When Ba2ZnN2 (I4/mmm, No. 139) is calculated with LDA, the lowest zone-center optical phonon frequency (negative if imaginary) is 74.22 cm⁻¹.

When K2HgSnBr6 (P4/mmm, No. 123) is calculated with PBE, the near-Fermi-level density of states (DOS, window half-width ≈ 0.2 eV) is 0.102 states/eV per atom.

We ran PBE on CdI2-type platinum(IV) selenide (+3% (0001) biaxial strain) and found that its near-Fermi-level density of states (DOS, window half-width ≈ 0.2 eV) is 0.255 states/eV per atom.

When TiNb2N3 (P-3m1) is calculated with r2SCAN, the density is 7.386 g/cm³, the average nearest-neighbor distance ⟨d_NN⟩ is 2.165 Å, the a-axis lattice constant is 3.054 Å, the lattice constant c is 7.672 Å and the ⟨d⟩ from the Ti site to its 6 NNs is 2.123 Å.

When SiO2 (P6222) (+1.2% biaxial strain in the (0001) plane) is calculated with LDA, the effective mass of electrons is 0.71 m0. As measured, SiO2 (amorphous) has an electron mass of 0.5 m_e (film, tunnelling effective mass, thermally grown thin oxide, Fowler-Nordheim tunnelling).

When ordered AlP0.6As0.4 (R3m, No. 160) is calculated with PBEsol, the a-axis lattice constant is 3.927 Å, the lattice constant c is 48.10 Å, the density is 2.929 g/cm³, the average nearest-neighbor distance ⟨d_NN⟩ is 2.386 Å, the minimum distance from P to its nearest neighbors is 2.370 Å and the first-shell P bond distance (max.) is 2.391 Å.

We ran LDA on Cr2Cu2C (P4/mmm, No. 123) (remark: not the ground state; doubtful: it includes the strain energy of another functional's geometry) and found that its formation enthalpy is 0.62 eV atom⁻¹.

We ran PBE on CoPb2TeO6 (Fm-3m) (+2% biaxial strain in the (001) plane) (remark: not the ground state) and found that its near-Fermi-level density of states (DOS, window half-width ≈ 0.2 eV) is 0.551 states/eV per atom, its degree of spin polarisation around E_F is -99.20 %, its maximum atom-resolved spin moment is 2.536 μ_B, its strain energy per atom is 1.325 meV per atom and its mean in-plane normal stress in the tension-positive convention is 1.626 GPa. Experimentally, CoPb2TeO6 (P21/c) has an ordered moment of 2.43 μB (for Co, at 5 K, by neutron diffraction, on a powder).